DFT results

compound	space group	system	functional	remark	result	expt.
B6P	R-3m	neutral B vacancy (next to 5 B and 1 P), 28-atom cell, P-rich	DFT-PBE	doubtful: it includes the strain energy of another functional's geometry	defect formation energy 4.55 eV	-
palladium(II) bromide	R-3m	-	rev-vdW-DF2	-	volume 23.7 Å³/atom	PdBr2 (C2/c): volume 27.39 Å³/atom (diffraction)
scandium chloride	R-3	freestanding sheet, 4 layers thick	PET-OMat-S+D3(BJ) (machine-learned potential)	-	cleavage energy 0.19 J/m2	-
Hf2S3O	P21	-	DFT-PBE	-	volume 19.2 Å³/atom	-
zirconium oxysulfide	P213	(001) facet, thickness t = 11.5 Å	DFT (LDA)	doubtful: it includes the strain energy of another functional's geometry	surface energy 1.61 J/m2	-
ordered InTe0.5Se0.5	R3m	-	PET-MAD-S 1.6+D3(BJ) (machine-learned potential)	-	energy of formation -0.55 eV/atom	-
6H-cadmium iodide	P-3m1	-	HSE06+D3(BJ)	-	calculated band gap 3.12 eV	CdI2 (phase not stated): band gap 3.5 eV
TaTiSi4	C2/m	(100) facet, thickness t = 6.8 Å	DFT-PBEsol	-	work function 4.42 eV	-
PtCoSi4	R-3m	(11-20) facet, thickness t = 3.9 Å	DFT-PBE	-	surface energy 1.33 J/m2	-
InSc2YN4	I-4m2	-	PET-MAD-S 1.6 (machine-learned potential)	-	elastic constant C44 136.0 GPa	-
silver selenide	P212121	substitutional S on the Se site, 1/8 substitution	BLYP+D3	doubtful: it includes the strain energy of another functional's geometry	substitution energy -0.08 eV	-
CdZn3LaNaP4	Pm	-	DFT-PBEsol	-	volume 19.8 Å³/atom	-
CuAl2-type iron digermanide	-	(101) facet, thickness t = 3.7 Å	DFT-PBEsol	not the ground state	net moment 0.56 μB/atom	-
Pb2STe	P3m1	-	HSE06@PBE	-	calculated band gap 0.22 eV	-
PbCl2-type barium bromide	-	neutral vacant Ba site, 24-atom supercell	DFT-r2SCAN	-	mean outward shift of the defect site's first shell of neighbours -0.098 Å; largest shift of a host atom 1.770 Å	-
ordered TiNiSi0.25Ge0.75	Pm	-	SevenNet-l3i5 (machine-learned potential)	-	volume 13.8 Å³/atom	-
ordered W0.5Mo0.5O3	P4mm	substitutional Ta on the W site, 1/4 substitution	r²SCAN+rVV10	doubtful: it includes the strain energy of another functional's geometry	substitution energy -0.87 eV	-
Ta	-	(001) film, about 10 Å thick, with W for the outermost Ta	DFT-PBE	-	density of states within about 0.2 eV of the Fermi level 1.451 states/eV per atom	-
tantalum hemicarbide	-	(10-10)-oriented film, about 8 Å thick, with tungsten in place of the outermost tantalum	DFT-PBE	-	work function 4.04 eV	-
ordered Sn0.5Si0.25Ge0.25O2	P1	-	revPBE	doubtful	hole mass (harmonic mean over directions) 5.334 m_e	-
SnZnNa2O4	C2/m	-	DFT-PBE	-	lattice constant a 11.06 Å; lattice constant b 3.183 Å; lattice constant c 5.506 Å; density 5.114 g/cm³; mean distance to the nearest neighbour 2.193 Å; mean distance from Sn to its 6 nearest neighbours 2.127 Å	-
ordered Hf0.5Zr0.5O2	P21/m	(010) facet, thickness t = 5.4 Å	DFT-PBE	-	surface energy 1.43 J/m2	-
niobium phosphide	I41md	(110) facet, thickness t = 3.5 Å	DFT-PBE	-	surface energy 2.07 J/m2	-
ordered ScAl0.5Ga0.5O3	R3	-	SevenNet-l3i5 (machine-learned potential)	doubtful: the cell and its end members may not have kept one structure	energy of mixing from ScGaO3 and ScAlO3 in the R32 structure -2.221 meV/atom	-
scheelite lanthanum niobate	-	(001) facet, thickness t = 8.8 Å	MACE-MPA-0 (machine-learned potential)	-	surface energy 0.69 J/m2	-
GaAl2N2As	P21	(100) surface, 15.5 Å film	HSE06@PBE	-	calculated smallest direct gap 2.684 eV	-
Ba5Si3	P4/ncc	neutral Si vacancy (next to 9 Ba), 32-atom cell	DFT-PBEsol	-	density of states within about 0.4 eV of the Fermi level 0.728 states/eV per atom	-
Na3Cl2Br	P-6m2	(11-20) surface, 6.0 Å film	DFT-HSE06	-	calculated smallest direct gap 5.151 eV	-
Ca12N4AsP3	Pm	-	DFT-PBEsol	-	calculated band gap 1.07 eV	-
magnesium oxide	Fm-3m	neutral vacant O site, 54-atom host supercell, O-rich regime	DFT (LDA)	-	defect formation energy 7.56 eV	-
Hf4As2O4BrCl	P1	-	PBEsol0	doubtful: it includes the strain energy of another functional's geometry	energy of mixing from Hf2AsO2Cl and Hf2AsO2Br in the P21 structure 1.273 meV/atom	-
SnPtS2Te2	P2/m	-	optB88-vdW	-	energy of formation -0.37 eV/atom	-